Formula  Space group  Functional  Volume [Å³ per atom]  expt.
LaRhAu2  P4/mmm  r²SCAN  19.8  -
CuKP2S5  P21/c  r²SCAN  23.3  -
Y3Mg3PtGa2  P-62m  r²SCAN  22.1  -
ordered BaIn0.5Al0.5  Imm2  r²SCAN  35.5  -
Pt2Zr6C  P21/c  r²SCAN  20.0  -
NbTi2Ge  P4/mmm  r²SCAN  16.1  -
Ru2ScY2  Immm  r²SCAN  21.5  -
MnPt5As  P4/mmm  r²SCAN  15.8  -
Pd6NbTe  P4/mmm  r²SCAN  16.2  -
Sc4Co2CuGa  R-3m  r²SCAN  16.9  -
Ti4BiS8  C2  r²SCAN  21.5  -
SnGaPd6Ba2  C2/m  r²SCAN  22.9  -
BiY6As3S2  C2/m  r²SCAN  24.7  -
Al3Pt4PdY2  P-4m2  r²SCAN  18.3  -
C14H12O10Pb2S2  P21/c  r²SCAN+rVV10  10.8  -
FeCrV2  Fm-3m  r²SCAN  12.7  -
Sr2InGaSe5  Cmc21  r²SCAN+rVV10  26.2  -
RhMgAs  P-62m  r²SCAN  16.0  -
PdCo2  Fd-3m  r²SCAN  12.4  -
Ga2YTlI6  R3  r²SCAN+rVV10  41.1  -
Al2Ag4TiSc  P4/mmm  r²SCAN  17.0  -
AuAg3F8  C222  r²SCAN  16.8  -
Sn4CuIr  I41/amd  r²SCAN  21.7  -
Al3Rh7  C2/m  r²SCAN  13.6  -
G-phase Co16Ta6Ge7  -  r²SCAN  12.5  -
Al4Pt2Zr  Pnma  r²SCAN  16.5  -
TiK2Cs2O4  I-42m  r²SCAN+rVV10  25.6  -
Ni2AuSe3  P-3m1  r²SCAN  17.9  -
MoCu2O4  Fddd  r²SCAN  14.7  -
NiAs-type vanadium phosphide  P63/mmc  r²SCAN  14.0  volume = 13.62 Å³/atom (diffraction)
In3Ni2Sr3  Cmcm  r²SCAN  26.9  -
Sn2Pd4MgCa  R-3m  r²SCAN  18.3  -